fergusonite GdNbO4 by DD-r2SCANH -> calculated largest energy gap near the Fermi level 5.652 eV, calculated energy gap between occupied and unoccupied states 5.652 eV, largest atomic spin magnetic moment 6.955 μB [measured: band gap 4.93 eV (monoclinic fergusonite, powder, UV-vis diffuse reflectance)]
LiCd2AlSe4 (space group I-4, tetragonal), neutral aluminum vacancy, 40-atom supercell by HSE06 (remark: doubtful: the run may have ended in a false, metastable or unconverged electronic or spin state) -> calculated largest energy gap near the Fermi level 1.175 eV, calculated energy gap between occupied and unoccupied states 0.000 eV, largest atomic spin magnetic moment 0.221 μB
thortveitite-type Sc2Si2O7, nickel-on-scandium substitution, 1 of 6 replaced by LDA+U -> calculated largest energy gap near the Fermi level 2.018 eV, calculated energy gap between occupied and unoccupied states 0.427 eV
B2NP (space group R3m, rhombohedral), neutral boron vacancy (site 1 of 4), 32-atom supercell by HSE06 -> calculated largest energy gap near the Fermi level 0.566 eV, calculated energy gap between occupied and unoccupied states 0.000 eV
delafossite LaCuO2, gadolinium-on-lanthanum substitution, 1 of 13 replaced by DD-r2SCANH (remark: doubtful: the step to a band edge, which was taken from another method's bands, may not hold here) -> calculated largest energy gap near the Fermi level 4.753 eV, calculated energy gap between occupied and unoccupied states 4.753 eV
ScAlO3 perovskite (space group Pnma), Te substituting for Al, 1 in 8 by HSE06 -> calculated largest energy gap near the Fermi level 1.670 eV, calculated energy gap between occupied and unoccupied states 1.613 eV, total spin moment ms of the cell 1 μB, largest atomic spin magnetic moment 0.188 μB
HfZr2S3Se3, arsenic-on-sulfur substitution in a sheet, 1 of 12 replaced by HSE06 -> calculated largest energy gap near the Fermi level 1.200 eV, calculated energy gap between occupied and unoccupied states 0.000 eV
Na3LuCl6 (space group R3, rhombohedral) by HSE06 -> calculated largest energy gap near the Fermi level 6.900 eV, calculated energy gap between occupied and unoccupied states 6.900 eV
Cu2ZnSiS2Se2 (space group C2, monoclinic), chlorine-on-sulfur substitution, x_Cl = 25% by HSE06 -> calculated largest energy gap near the Fermi level 0.934 eV, calculated energy gap between occupied and unoccupied states 0.934 eV, total spin moment ms of the cell 1 μB, largest atomic spin magnetic moment 0.260 μB
NbW2Mo2S10, neutral sulfur vacancy (next to 2 Mo and 1 Nb) in a sheet, 30-atom supercell by HSE06 -> calculated largest energy gap near the Fermi level 0.914 eV, calculated energy gap between occupied and unoccupied states 0.000 eV
FrNa2Cu3P2 (space group R-3m, rhombohedral), cesium-on-francium substitution, 1 of 4 replaced by HSE06 -> calculated largest energy gap near the Fermi level 1.169 eV, calculated energy gap between occupied and unoccupied states 1.169 eV
RbBrF2 (space group P63/mmc, hexagonal) by DD-r2SCANH -> calculated largest energy gap near the Fermi level 7.494 eV, calculated energy gap between occupied and unoccupied states 7.494 eV